Within vdW-DF2, Ba2LaCo3O7 (space group Pmmm) is found to have an electronic density of states near the Fermi level (within about 0.4 eV) of 0.674 states/eV per atom, a spin polarization near the Fermi level of -73.66 % and a largest atomic spin magnetic moment of 2.160 μB.
HfN<sub>6</sub>Ti<sub>5</sub> (space group P-1, #2) was studied in PBE (remark: doubtful: it relaxed to a cell whose proportions differ from the given one's by over 8%), where its compression modulus equals 266 GPa.
CrLiS<sub>2</sub> (space group C2/m, #12) was studied in rSCAN, where its net magnetization equals 0.00 μB/atom.
O<sub>8</sub>ScTa<sub>2</sub>Y (space group P2, #3) (+1.5% uniaxial strain along [100]) was studied in MACE-MPA-0 (machine-learned potential), where its V/N equals 12.6 Å^3/atom.
Within rSCAN, Bi<sub>2</sub>FeO<sub>6</sub>Sc (space group R3, #146) is found to have a largest atomic spin magnetic moment of 4.087 μB.
2H delafossite AlCuO<sub>2</sub> (+2% biaxial strain in the (0001) plane) was studied in rigid-ion Morse (force field), where its strain energy equals 9.058 meV/atom and its avg. in-plane stress (+ = tension) equals 7.074 GPa.
Within LDA, HfZrS4 (space group P-3m1) (+4.5% biaxial strain in the (0001) plane) is found to have a lowest zone-center optical phonon frequency (negative if imaginary) of 25.77 cm-1.
Within vdW-DF-cx, CsCl-type AlCo is found to have an electronic density of states near the Fermi level (within about 0.2 eV) of 0.524 states/eV per atom, an average Fermi velocity of 2.991 10⁵ m/s, a Voigt–Reuss–Hill shear modulus of 111.6 GPa, an E<sub>Hill</sub> of 277.7 GPa, a c<sub>11</sub> of 278.5 GPa and a c<sub>12</sub> of 131.8 GPa. As measured, AlCo (Pm-3m) has a Young's modulus of 294 GPa (B2).
grattarolaite (Fe<sub>3</sub>O<sub>7</sub>P) was studied in PBE+U, where its V/N equals 12.0 Å^3/atom. Measurements on it find a volume of 11.54 Å³/atom (diffraction).
NbWMoSi6 (space group Fmm2) (+1.2% biaxial strain in the (001) plane) was studied in PET-MAD-S 1.6 (machine-learned potential), where its V/N equals 14.0 Å^3/atom.
cubic perovskite O<sub>3</sub>PbTi (at 2.5 GPa) was studied in HSE06, where its calculated bandgap energy equals 2.74 eV.
SnSi7Ge8 (space group P-4m2) was studied in PBE0@PBE, where its calculated bandgap energy equals 1.42 eV.
Within r2SCAN, InLiO<sub>4</sub>Sn (space group Pmc2<sub>1</sub>, #26) is found to have a calculated E<sub>g</sub>^dir of 2.720 eV.
O<sub>2</sub>Si (space group P1, #1) (-0.5% biaxial strain in the (001) plane) was studied in PBEsol, where its a-axis lattice constant equals 4.925 Å, its lattice parameter b equals 7.096 Å, its lattice parameter c equals 7.165 Å, its ρ equals 1.924 g/cc, its mean nearest-neighbour distance equals 1.630 Å and its shortest Si nearest-neighbour distance equals 1.618 Å. As measured, unstrained O2Si (α-tridymite, triclinic (pseudo-orthorhombic), P1) has a density of 2.281 g/cm³.
Within LDA, CFe<sub>3</sub> (space group Pnma, #62) (-1.5% biaxial strain in the (100) plane) is found to have an electronic density of states near the Fermi level (within about 0.4 eV) of 0.860 states/eV per atom, a spin polarization near the Fermi level of -14.20 % and a largest atomic spin magnetic moment of 1.964 μB.
Cs2InYBr6 (space group Fm-3m) was studied in PBEsol, where its ρ equals 3.948 g/cc, its mean nearest-neighbour distance equals 3.066 Å, its a-axis lattice constant equals 11.69 Å and its ⟨d⟩ from the In site to its 6 NNs equals 3.086 Å.
Within PBEsol, a sheet of GeInSbTe4 (on the lattice of GeBiSbTe4) (remark: doubtful) is found to have an electron affinity χ of 5.10 eV.
An atomically thin sheet of GaSe was studied in PBE, where its calculated E<sub>g</sub>^dir equals 2.248 eV.
PbHfO2F2 (space group R3m) was studied in WC, where its formation energy equals -2.93 eV atom⁻¹.
Within r2SCAN, O<sub>8</sub>Ru<sub>3</sub>W (space group C2/m, #12) (-4.5% biaxial strain in the (010) plane) is found to have a calculated bandgap energy of 0.00 eV.
BiInNi<sub>4</sub> (space group P-6m2, #187) was studied in PBEsol, where its formation energy equals 0.05 eV atom⁻¹.
Within SevenNet-l3i5 (machine-learned potential), ordered Mg<sub>0.5</sub>Zn<sub>0.5</sub>O (space group Cm, #8) is found to have a Voigt–Reuss–Hill shear modulus of 41.64 GPa, an E<sub>Hill</sub> of 111.9 GPa, a Poisson's ratio (Voigt–Reuss–Hill average) of 0.344, a longitudinal wave velocity of the polycrystalline aggregate of 6.535 km/s, a polycrystalline transverse sound velocity of 3.187 km/s and a Θ<sub>D</sub> (elastic) of 461.5 K.
Within SevenNet-l3i5 (machine-learned potential), layered hexagonal AlN (+0.75% biaxial strain in the (10-10) plane) is found to have a V/N of 9.9 Å^3/atom. Experimentally, unstrained AlN (P63mc) has a volume of 10.43 Å³/atom (diffraction).
Within CHGNet 0.3.0+D3(BJ) (machine-learned potential), As<sub>4</sub>Ba<sub>3</sub>Cd<sub>2</sub> (space group C2/m, #12) (+0.5% biaxial strain in the (100) plane) is found to have a V/N of 29.3 Å^3/atom. Measurements on unstrained As4Ba3Cd2 (C2/m) find a volume of 29.56 Å³/atom (296 K, diffraction).
Within PBE, F<sub>6</sub>Li<sub>2</sub>Sn (space group P-31m, #162) is found to have an electron effective mass of 0.80 m_0.
Within r2SCAN, ordered LiCl<sub>0.75</sub>Br<sub>0.25</sub> (space group C2/m, #12) (+2.4% biaxial strain in the (010) plane, other dimensions held) is found to have an electron effective mass of 0.46 m_0.
Within HSE06@PBE, GeLi<sub>2</sub>O<sub>3</sub> (space group Cmc2<sub>1</sub>, #36) is found to have a calculated bandgap energy of 5.57 eV. In the lab, it shows an optical gap of 6.0 eV.
HfSi<sub>4</sub>TaTi<sub>2</sub> (space group Pmmm, #47) was studied in PET-OMAD-S (machine-learned potential), where its Voigt–Reuss–Hill shear modulus equals 42.12 GPa, its E<sub>Hill</sub> equals 115.0 GPa, its Poisson's ratio (Voigt–Reuss–Hill average) equals 0.365, its longitudinal wave velocity of the polycrystalline aggregate equals 5.075 km/s, its polycrystalline transverse sound velocity equals 2.340 km/s and its Θ<sub>D</sub> (elastic) equals 316.1 K.
Within r2SCAN, AlNbO<sub>6</sub>Pb<sub>2</sub> (space group Amm2, #38) (Amm2 order with 67% unlike pairs) is found to have a calculated bandgap energy of 2.36 eV.
Within PBEsol+U, FePI (space group Pmn21) (-1% uniaxial strain along [010]) is found to have a V/N of 17.4 Å^3/atom.
Within r2SCAN, Sc2InAl2N5 (space group Immm) (+1.5% uniaxial strain along [100]) is found to have a longest Sc bond length in the first coordination shell of 2.311 Å and a mean transverse strain ε<sub>trans</sub> of -0.296 %.
Within MEAM (force field), δ-Al<sub>3</sub>Pd<sub>2</sub> (-3% biaxial strain in the (11-20) plane) is found to have a strain energy of 17.16 meV/atom and an avg. in-plane stress (+ = tension) of -6.593 GPa.